Calculated properties

ordered Sn0.5Si2.5N4 [Pm] was studied in PET-OMat-S+D3(BJ) (machine-learned potential), where its Voigt–Reuss–Hill shear modulus equals 85.10 GPa, its Young's modulus E in the Hill approximation equals 218.5 GPa, its highest Γ-point phonon frequency of the simulation cell equals 1064 1/cm, its Hill-averaged Poisson ratio equals 0.284, its estimated Vickers hardness (empirical correlation) equals 12.85 GPa and its isotropic aggregate VP equals 8.500 km s⁻¹.

Si11 Sn1 [C2] was studied in GFN1-xTB (tight binding) (remark: doubtful: the gap is so narrow that the bands may be inverted), where its average electron effective mass equals 0.34 m0.

Al6 As3 P2 Sb1 [Cm] was studied in r2SCAN+D4, where its E_f equals -0.56 eV/atom.

Within vdW-DF-cx, the (001) facet of Hf1 N3 Zr2 [Immm] (14.4 Å slab) is found to have an electronic DOS in a window of about ±0.2 eV centered on the Fermi energy of 0.353 states/eV per atom.

Ag2 Ga1 In1 Te4 [I-4] was studied in PBEsol, where its bulk elastic modulus equals 47 GPa.

Fe1 Li2 Mn1 O8 V2 [C2/m] was studied in PBEsol, where its highest Γ-point phonon frequency of the simulation cell equals 816.5 1/cm and its largest single-site spin moment (m_max) equals 3.794 Bohr magnetons.

Al5 Cu3 Ni2 [P4/mmm] was studied in SevenNet-0 (machine-learned potential) (remark: doubtful: it relaxed to a cell whose proportions differ from the given one's by over 8%), where its bulk elastic modulus equals 117 GPa.

Within revPBE, the (100) facet of Au3 Bi1 [Pmmn] (11.6 Å slab) (remark: doubtful: it includes the strain energy of another functional's geometry) is found to have a surface energy γ of 0.50 J m⁻².

Within LDA, Pd1 Pt1 Si2 [Pmc2_1] is found to have a bulk elastic modulus of 192 GPa.

The (100) facet of B2 In1 P3 [Imm2] (6.8 Å slab) was studied in PBEsol+D3(BJ), where its E_vac − E_VBM equals 5.32 eV.

The point defect Li_{Ni} (site 1 of 3) in Fe1 Ni5 O6 [C2/m] (1-in-10 replacement) was studied in WC (remark: not the ground state), where its electronic DOS in a window of about ±0.4 eV centered on the Fermi energy equals 0.675 states/eV per atom, its spin polarization near the Fermi level equals -42.50 %, its total spin magnetic moment of the cell equals 25.89 Bohr magnetons and its largest single-site spin moment (m_max) equals 3.852 Bohr magnetons.

Within PBEsol, Ir1 Si2 Ta1 [Pmn2_1] (remark: doubtful: it includes the strain energy of another functional's geometry) is found to have an E_f of -0.44 eV/atom.

ordered Al0.75Ga0.25N [Pm-3m] was studied in MS2, where its ΔE_mix vs. Fm-3m AlN and Fm-3m GaN equals 34.46 meV atom⁻¹.

Within r²SCAN, a neutral Y vacancy in YTaO4 [P21] (24-atom cell) is found to have a calculated widest gap in the density of states around EF of 2.677 eV and a calculated energy gap between occupied and unoccupied states of 0.785 eV. As measured, undoped YTaO4 (phase not stated) has an optical gap of 5.0 eV (luminescence excitation spectrum).

Within revPBE, the point defect Ga_{Cr} in rhombohedral perovskite LaCrO3 (1-in-8 replacement) is found to have a total spin magnetic moment of the cell of 3 Bohr magnetons and a largest single-site spin moment (m_max) of 2.217 Bohr magnetons.

Within PBEsol, the (010) surface of IrPtGeSi [Pmc21] (18.2 Å film) is found to have an electronic DOS in a window of about ±0.2 eV centered on the Fermi energy of 0.187 states/eV per atom.

Within PBEsol, the (001) facet of C3 Ta2 V1 [Immm] (4.6 Å slab) is found to have an electronic DOS in a window of about ±0.2 eV centered on the Fermi energy of 0.721 states/eV per atom.

The point defect Hg_{Al} (next to 1 Al and 3 Te) in a sheet of ordered AlTe0.5Se0.5 (1-in-18 replacement) was studied in PBE, where its energy of substitution equals 1.02 eV.

Cd2 Mg1 S2 Se2 Zn1 [Fmm2] was studied in PBE, where its orientationally averaged effective hole mass (harmonic average) equals 0.330 m0, its Voigt–Reuss–Hill shear modulus equals 18.94 GPa, its Young's modulus E in the Hill approximation equals 50.72 GPa, its highest Γ-point phonon frequency of the simulation cell equals 305.3 1/cm, its ΔE_mix vs. Pmm2 CdZnSSe and Pmm2 CdMgSSe equals 0.845 meV atom⁻¹ and its Hill-averaged Poisson ratio equals 0.339.

Within PBE, Ir1 Ru1 Sn1 Zn1 [P4mm] (remark: doubtful: it includes the strain energy of another functional's geometry) is found to have an E_f of 0.00 eV/atom.

Within TPSS, the (10-10) surface of Pb3S2Se [P-3m1] (14.6 Å film) (remark: doubtful: it includes the strain energy of another functional's geometry) is found to have a surface energy γ of 0.39 J m⁻².

Mn1 O1 [R-3m] ((0001) biaxial strain, ε∥ = +4.5%) was studied in HSEsol, where its calculated widest gap in the density of states around EF equals 2.569 eV, its calculated energy gap between occupied and unoccupied states equals 2.569 eV and its largest single-site spin moment (m_max) equals 4.284 Bohr magnetons. In experiments on unstrained Mn1 O1 (Fm-3m), the band gap is 3.7 eV. In experiments on unstrained Mn1 O1 (NaCl type, rhombohedrally distorted, R-3m), the ordered moment is 4.7 μB (for Mn).

Within revPBE, the (11-20) facet of Cd1 Mn1 Te2 [P-3m1] (4.1 Å slab) (remark: doubtful: it includes the strain energy of another functional's geometry) is found to have a surface energy γ of -0.07 J m⁻².

The neutral point defect V_{O} (next to 1 Mg and 2 Si) in Mg1 O3 Si1 [C2/m] (simulation box of 30 atoms) was studied in PBEsol, where its mean outward relaxation of the nearest neighbours around the defect equals -0.038 Å and its maximum displacement of a host atom from its unrelaxed position equals 0.112 Å.

Within PBE+D3(BJ), the neutral point defect V_{Se} in Mo1 S2 Se2 Ta1 [P-6m2] (24-atom host supercell, chemical potentials taken from the elemental phases) is found to have an E_form of 3.15 eV.

Within LDA, the (11-20) facet of C1 Ge4 Si3 [R3m] (5.6 Å slab) is found to have an electron work function of 4.77 eV.

ordered Sn0.5Ge0.5O2 [I4_1/a] was studied in rigid-ion Morse (force field), where its volume per atom equals 10.9 Å3/atom.

As2 Ga1 In3 P2 [Fmm2] was studied in PBE, where its Voigt–Reuss–Hill shear modulus equals 30.98 GPa, its Young's modulus E in the Hill approximation equals 78.51 GPa, its ΔE_mix vs. P-4m2 In2PAs and P-4m2 Ga2PAs equals 9.063 meV atom⁻¹, its Hill-averaged Poisson ratio equals 0.267, its estimated Vickers hardness (empirical correlation) equals 4.678 GPa and its isotropic aggregate VP equals 4.453 km s⁻¹.

Within r²SCAN, the (010) surface of MgCd3O4 [Amm2] (12.9 Å film) is found to have a ⟨dNN⟩ of 2.057 Å, a vertical distance between the film's topmost and bottommost nuclei of 11.58 Å and a shortest interatomic distance d_min of 1.948 Å.

The (11-20) surface of InGaPSb [P3m1] (6.3 Å film) was studied in r²SCAN, where its E_vac − E_VBM equals 5.07 eV.

Within optB86b-vdW, the neutral point defect V_{K} (7-fold site) in F1 K2 O3 P1 [Pnma] (28-atom host supercell, chemical potentials taken from the elemental phases) (remark: doubtful: it includes the strain energy of another functional's geometry) is found to have an E_form of 5.34 eV.

Within SevenNet-0+D3(BJ) (machine-learned potential), Bi1 Cl1 Te1 [P6_3mc] is found to have an E_f of -0.67 eV/atom. In the lab, it shows a formation enthalpy of -165 kJ/mol (give or take 0.023, at 298 K, from vapour pressures).